Within PBE0, ordered Mo0.25W0.75Te2 (space group Imm2, #44) ((010) in-plane biaxial strain of -2%) is found to have a theoretical Eg of 1.8 eV.
Within r2SCAN-L, HfMn2Al5 intermetallic (space group I4/mmm, #139) is found to have a theoretical Eg of 0.0 eV.
Within r2SCAN, Ba2CuAuAs2 (space group C2/m) (+0.75% shear strain between [010] and [100]) is found to have a theoretical Eg of 0.0 eV.
As measured, PbSnO3 (Fd-3m) has a band gap of 2.8 eV (powder, UV-vis diffuse reflectance). Within GW (G₀W₀@r2SCAN), lead tin oxide (PbSnO3) (space group R-3, #148) is found to have a theoretical Eg of 4.5 eV.
Within HSE12s+SOC, M-fergusonite LuNbO4 (+2% [010] uniaxial strain) is found to have a theoretical Eg of 5.6 eV.
Within B3LYP, C1 I4 (space group I-42m, #121) (-1.6% [110] uniaxial strain) is found to have a theoretical Eg of 2.4 eV.
Within r2SCAN, C1 Ge1 (space group P3m1, #156) (4 GPa) is found to have a theoretical Eg of 2.2 eV.
Within PBEsol, gadolinium chromium germanide (GdCr2Ge2) (space group I4/mmm, #139) is found to have a theoretical Eg of 0.0 eV.
Within PBEsol, a sheet of Ga2SeS is found to have a theoretical Eg of 2.3 eV.
Within HISS, VMnAl2 (space group P4/mmm) (-3% biaxial strain in the (001) plane) is found to have a theoretical Eg of 0.0 eV.
Experimentally, unstrained InSb (sphalerite, F-43m) has a band gap of 0.17 eV (300 K, direct). wurtzite InSb (space group P63mc, #186) (+2.4% [0001] uniaxial strain) was studied in HSE06, where its theoretical Eg equals 0.2 eV.
Within HSE06, LaCo2B2 (space group I4/mmm) (on the lattice of LaTi2B2) is found to have a theoretical Eg of 0.0 eV.
Within HLE16, barium aluminum titanium oxide (BaAl2TiO6) (space group R-3, #148) is found to have a theoretical Eg of 3.1 eV.
Within SOGGA11, Ga3Al2P4As (space group R3m) (on the lattice of In3Al2P4As) is found to have a theoretical Eg of 0.5 eV.
In the lab, Sn2Cu5S7 (C2) shows an optical gap of 1.45 eV (film, direct, p-type, 5.3e20 cm-3 holes, Tauc plot). tin copper sulfide (Sn2Cu5S7) (space group C2, #5) was studied in LDA, where its theoretical Eg equals 0.0 eV.
TiNbMn4 intermetallic (space group P-3m1, #164) was studied in PBEsol, where its theoretical Eg equals 0.0 eV.
molybdenum chromium ruthenium nitride (Mo2CrRuN4) (space group P3m1, #156) (P3m1 chemical order, 4% hetero-pairs) was studied in optB86b-vdW, where its theoretical Eg equals 0.0 eV.
C11H17NS3 (space group P1, #1) was studied in HISS, where its theoretical Eg equals 4.7 eV.
Within QSGW, Sr2ScAuO6 (space group Fm-3m) is found to have a theoretical Eg of 4.3 eV.
BiAs3Se6 (space group P21/m) (+0.75% biaxial strain in the (001) plane) was studied in B3LYP, where its theoretical Eg equals 1.5 eV.
Cu2 Si1 Te3 (space group Cc, #9) was studied in PBEsol, where its theoretical Eg equals 0.2 eV.
hafnium ruthenium palladium phosphide (Hf2RuPdP2) (space group Pmm2, #25) was studied in HSE06, where its theoretical Eg equals 1.2 eV.
Experiment gives Br1 Hg1 I1 (alloy, Cmc21) at ambient pressure a band gap of 2.7 eV (approximate absorption edge from UV-vis diffuse reflectance). Within DD-RSH-CAM, Br1 Hg1 I1 (space group Cmc21, #36) (1 GPa) is found to have a theoretical Eg of 3.6 eV.
Within MS0, Mo2IrAg2Pt3 intermetallic (space group Pmm2, #25) (-3% strain along the [001] axis, no transverse cell relaxation) is found to have a theoretical Eg of 0.0 eV.